Computed values

GeSiC2 (P3m1, No. 156), P3m1 configuration, 25% heteroatomic pairs; PET-MAD-S 1.6 (machine-learned potential); volume per atom: 11 Å³ per atom
β′-AgZn (Pm-3m, No. 221); revPBE; volume per atom: 17 Å³ per atom [measured: volume = 15.72 Å³/atom (diffraction)]
NaCl-type tin antimonide; DFT (r2SCAN); volume per atom: 29 Å³ per atom [measured: volume = 28.79 Å³/atom (diffraction)]
Li2MnF4 (Cmmm); DFT-PBEsol; volume per atom: 11 Å³ per atom
AlB3N3P (Cm, No. 8), [001] axis strained uniaxially by -1%; DFT (LDA); volume per atom: 8 Å³ per atom
Si2GeSn (P3m1); GFN1-xTB (tight binding); volume per atom: 25 Å³ per atom
Ti2CSi (R-3m, No. 166); SevenNet-l3i5 (machine-learned potential); volume per atom: 13 Å³ per atom
InGaO3 (R3c, No. 161), +1% (10-10) biaxial strain; MACE-MPA-0 (machine-learned potential); volume per atom: 12 Å³ per atom [measured: unstrained InGaO3 (P63/mmc): volume = 11.42 Å³/atom (diffraction)]
MgZnO2 (C2/m, No. 12); rigid-ion Morse (force field); volume per atom: 9 Å³ per atom
InAlNSb (R3m, No. 160), [1-100] axis strained uniaxially by -0.75%; DFT-PBE; volume per atom: 22 Å³ per atom
HfPtS4 (P2/m, No. 10); MACE-MPA-0+D3(BJ) (machine-learned potential); volume per atom: 20 Å³ per atom
beta-FeSe (P4/nmm); DFT (LDA) (remark: doubtful: the cells may be in different spin or electronic states, so their differences needn't come from the stated change); volume per atom: 17 Å³ per atom [measured: volume = 19.66 Å³/atom (295 K, diffraction)]
cubic cesium lead bromide; DFT-PBEsol; volume per atom: 40 Å³ per atom [measured: volume = 40.45 Å³/atom (diffraction)]
α-molybdenum digermanide; SevenNet-0 (machine-learned potential); volume per atom: 16 Å³ per atom [measured: volume = 15.65 Å³/atom (diffraction)]
TaMnB4 (P63mc, No. 186), spin polarisation off; DFT-PBEsol; volume per atom: 9 Å³ per atom
TiMoSi2 (Pmm2, No. 25); DFT (r2SCAN); volume per atom: 15 Å³ per atom
rock salt potassium fluoride, +2.4% (001) biaxial strain; r2SCAN+D3(BJ); volume per atom: 19 Å³ per atom [measured: unstrained KF (Fm-3m): volume = 19.11 Å³/atom (diffraction)]
Co2GeSi (P21/m); DFT-PBE (remark: doubtful); volume per atom: 13 Å³ per atom
BaSnO2 (P4mm, No. 99), -2.25% (001) biaxial strain; PBE+D3; volume per atom: 19 Å³ per atom
B2 MgLi (Pm-3m, No. 221); DFT-PBE; volume per atom: 20 Å³ per atom
Tl2MgZnH6 (Fm-3m, No. 225), +0.8% (110) biaxial strain; PET-MAD-S 1.6 (machine-learned potential); volume per atom: 12 Å³ per atom
alpha-lithium nitride, [0001] axis strained uniaxially by +1%; PET-MAD-S 1.6 (machine-learned potential); volume per atom: 11 Å³ per atom [measured: unstrained Li3N (P6/mmm): volume = 11.36 Å³/atom (diffraction)]
W3MoSe8 (Pmm2, No. 25), at 3 GPa; PBE+D3(BJ); volume per atom: 19 Å³ per atom
MgGeP2 (Pna21); BLYP+D3; volume per atom: 23 Å³ per atom
AuPdSi2 (Cmcm, No. 63); DFT-PBE; volume per atom: 16 Å³ per atom
NbGa2 (P6/mmm); PET-OMAD-S (machine-learned potential); volume per atom: 16 Å³ per atom
Hg2STe (P63mc, No. 186); DFT (r2SCAN); volume per atom: 31 Å³ per atom
TiTaPt2Si4 (P2/m, No. 10); DFT-PBE; volume per atom: 15 Å³ per atom
Na2In2GeS6 (Cc, No. 9), [100] axis strained uniaxially by +1.5%; DFT-PBE; volume per atom: 27 Å³ per atom [measured: unstrained Na2In2GeS6 (Cc): volume = 25.07 Å³/atom (293 K, diffraction)]
beta-quartz silica, +1.5% (0001) biaxial strain; non-SCC DFTB (tight binding); volume per atom: 13 Å³ per atom [measured: unstrained SiO2 (P6222): volume = 13.23 Å³/atom (diffraction)]
LiAg3 (P63/mmc), +1% biaxial strain in the (0001) plane; DFT-PBEsol; volume per atom: 16 Å³ per atom
1T-hafnium diselenide; DFT (LDA); volume per atom: 23 Å³ per atom